LDA run on Bi2PV3C6, sheet (remark: doubtful) finished: EA = 5.66 eV
r²SCAN+D3(BJ) run on Sb4Se3Te3 in Cm, sheet, 1 layer (remark: doubtful) finished: EA = 4.25 eV
PBE0@PBE run on In₆Se₅S in Cm, No. 8, two-dimensional structure, 2 ML (remark: doubtful) finished: EA = 4.15 eV
HSE06 run on CsVBr₃ in P6₃/mmc, No. 194, (112̄0) surface, 14.9 Å thin film (remark: not the ground state) finished: EA = 2.23 eV
r2SCAN run on PbSb2Te4 in R-3m, sheet, 1 layer finished: EA = 4.19 eV
PBEsol+D3(BJ) run on α-lithium aluminate, (112̄0) surface, 4.2 Å thin film finished: EA = 2.85 eV
LDA run on R8 silicon in R3̄, No. 148, (101̄1) surface, H-passivated thin film, t = 5.8 Å finished: EA = 3.58 eV
PBE+D3(BJ) run on BiSbTe₃ in C2/m, No. 12, two-dimensional structure, 1 ML finished: EA = 4.26 eV
PBE+D3(BJ) run on GaAlAsBi in R3m, (11-20) surface, 8.6 Å film finished: EA = 3.86 eV
r2SCAN run on AuYS₂ in P3m1, No. 156, (112̄0) surface, 4.4 Å thin film (remark: doubtful) finished: EA = 3.10 eV
PBE+D3(BJ) run on In₂TeS, two-dimensional structure (remark: doubtful) finished: EA = 4.15 eV
PBEsol run on zinc-blende InSb in F-43m, (110) surface, 11.5 Å film finished: EA = 3.98 eV [experiment: electron affinity = 4.59 eV (single crystal, (110) face, photoelectric threshold minus gap)]
LDA run on cubic Cs3AlF6 in Fm-3m, (110) surface, 13.0 Å film finished: EA = 1.74 eV
rSCAN run on antifluorite sodium selenide in Fm3̄m, No. 225, (110) surface, 19.4 Å thin film finished: EA = 2.51 eV
optB88-vdW run on SnO (tin monoxide) in Pmn2₁, No. 31, two-dimensional structure, 2 ML finished: EA = 3.31 eV [experiment: SnO (P4/nmm): electron affinity = 3.8 eV (printed film about 4 nm thick, UPS)]
r²SCAN0+D4 run on Cd3ZnO4 in C2/m, (010) surface, 4.9 Å film (remark: doubtful: the step to a band edge, which was taken from another method's bands, may not hold here) finished: EA = 4.28 eV
PBEsol run on rutile-type calcium bromide in P4₂/mnm, No. 136, (001) surface, 4.4 Å thin film finished: EA = 2.05 eV
PBEsol run on Ga₅P₄As in R3m, No. 160, (112̄0) surface, 5.8 Å thin film finished: EA = 5.04 eV
SCAN run on LiBiI₄ in Imma, No. 74, (110) surface, 12.5 Å thin film finished: EA = 4.42 eV
LDA run on SnSi₂Ge₃ in Imm2, No. 44, (010) surface, H-passivated thin film, t = 6.1 Å finished: EA = 3.21 eV
LDA run on InCl, (001) film, about 9 Å thick, with Au for the outermost In finished: EA = 4.08 eV
PW91 run on anatase hafnium oxide, (001) surface, 7.9 Å thin film finished: EA = 2.32 eV [experiment: HfO2 (phase not stated): electron affinity = 2.5 eV]
rev-vdW-DF2 run on Sn₂SSe in Pmc2₁, No. 26, two-dimensional structure, 3 ML (remark: doubtful) finished: EA = 3.87 eV
PBE+D3(BJ) run on 2H-silicon carbide, (112̄0) surface, H-passivated thin film, t = 6.2 Å finished: EA = 1.82 eV
optB88-vdW run on alpha-SnSe in Pnma, sheet, 3 layers finished: EA = 3.77 eV [experiment: SnSe (orthorhombic (GeS-type, Pnma)): electron affinity = 4.03 eV ((100) face, photoemission plus optical absorption)]
PBEsol run on ZrPtGe in F4̄3m, No. 216, (110) surface, 10.8 Å thin film finished: EA = 3.92 eV
HSE06 run on 4H-germanium in P6₃/mmc, No. 194, (0001) surface, H-passivated thin film, t = 19.7 Å finished: EA = 3.82 eV
LDA run on MgZnO₂ in P3m1, No. 156, (112̄0) surface, 8.2 Å thin film finished: EA = 4.12 eV
LDA run on β-germanium nitride in P6₃/m, No. 176, (0001) surface, 4.6 Å thin film finished: EA = 5.94 eV
r2SCAN run on BAs (boron arsenide) in P6₃/mmc, No. 194, two-dimensional structure, 1 ML finished: EA = 4.13 eV
PBE+D3 run on BiSbSTe₂ in C2/m, No. 12, two-dimensional structure, 1 ML finished: EA = 3.67 eV
r²SCAN+rVV10 run on CdI2-type magnesium chloride, two-dimensional structure, 1 ML finished: EA = 1.64 eV